Computed values

Crystal; Symmetry; Case; experimental value; Functional; Remark; Result
V2FePd3; P4/mmm; -; -; DFT-r2SCAN; -; "mass density 9.44 g/cm³; decomposition energy ΔEd (compound minus competing phases) 144 meV atom⁻¹; cohesive energy Ec 4.51 eV/atom; N(EF) 0.78 per eV per atom"
monoclinic silver carbonate; -; -; -; DFT-r2SCAN; -; "modulus of rigidity (G) 17 GPa; elastic modulus (E) 46 GPa"
SeS3; P21; -; SeS3 (phase not stated): density = 2.44 g/cm³; r2SCAN+rVV10; -; "mass density 2.70 g/cm³; decomposition energy ΔEd (compound minus competing phases) 51 meV atom⁻¹; cohesive energy Ec 2.93 eV/atom"
YBi15O24; Pm; -; -; DFT-r2SCAN; -; cell volume per atom 17.1 A^3/atom
Na3TlLa3YSe8; R-3m; -; -; an optimally tuned hybrid with spin-orbit coupling; -; computed Eg 2.44 eV
MgBeSiC2; P3m1; -; -; HSE06+D3; -; "computed minimum direct band gap 4.12 eV; mass density 3.12 g/cm³; decomposition energy ΔEd (compound minus competing phases) 38 meV atom⁻¹"
GeOsSe; Pmn21; -; -; r2SCAN+rVV10; -; E_f -0.18 eV/atom
CsAl3Sb2Te2; I-4m2; -; -; r2SCAN+rVV10; -; cell volume per atom 32.9 A^3/atom
BiTe; P-3m1; -; -; r2SCAN+rVV10; -; bulk modulus B0 32 GPa
ScTa28Sb4Se4; P-42m; -; -; DFT-r2SCAN; -; "mass density 13.39 g/cm³; decomposition energy ΔEd (compound minus competing phases) 102 meV atom⁻¹; cohesive energy Ec 6.92 eV/atom; N(EF) 0.62 per eV per atom"
SbO(PO4); C2/c; -; -; DFT-r2SCAN; -; electronic dielectric permittivity εel (r2SCAN meta-GGA) 3.05
Ba2BiRuO6; P63/mmc; (10-12) slab; -; DFT-r2SCAN; perhaps lowered by a distortion; surface formation energy 0.59 J/m²
InAlSb2; Pna21; -; -; r2SCAN+rVV10; -; "modulus of rigidity (G) 27 GPa; elastic modulus (E) 68 GPa"
V2W; P-3m1; -; -; DFT-r2SCAN; -; "mass density 11.18 g/cm³; decomposition energy ΔEd (compound minus competing phases) 0 meV atom⁻¹; cohesive energy Ec 5.83 eV/atom; N(EF) 1.12 per eV per atom"
MgRuRhIrGeSi; Pnma; (001) surface; -; DFT-r2SCAN; -; vacuum work function 4.48 eV
TaPt5Si; P4/mmm; (111) slab; -; DFT-r2SCAN; -; vacuum work function 5.02 eV
CaBiO(PO4); P21/c; silicon at the phosphorus position; -; the study of a defect (r2SCAN, against HSE06's band edges, with one trapped carrier's self-interaction removed); -; defect formation energy at mid-gap under the most favorable growth conditions 0.51 eV
CdVO3; P21/c; -; CdVO3 (Pnma): net moment = 0.2 μB/atom (roughly, at 2 K, by SQUID magnetometry, on a polycrystal); r2SCAN+U; -; total magnetic moment per atom 0.20 μ_B/atom
Ta3Nb2O11BrF; P1; -; -; r2SCAN+D4; -; cell volume per atom 15.9 A^3/atom
La3AsN; R-3; -; -; DFT-r2SCAN; -; E_f -1.20 eV/atom
Ir2Si; Pnma; (012) slab; -; DFT-r2SCAN; -; surface formation energy 2.25 J/m²
LaInAsN; P63mc; -; -; DFT-HSE06; -; "computed minimum direct band gap 2.03 eV; computed band gap with SOC 1.91 eV; mass density 6.28 g/cm³; decomposition energy ΔEd (compound minus competing phases) -36 meV atom⁻¹"
SmScSeS2; Pna21; -; -; DFT-HSE06; 4f levels left out; computed Eg 2.59 eV
RbAlTiO4; Pna21; -; -; DFT-r2SCAN; -; "mass density 3.12 g/cm³; cohesive energy Ec 5.97 eV/atom"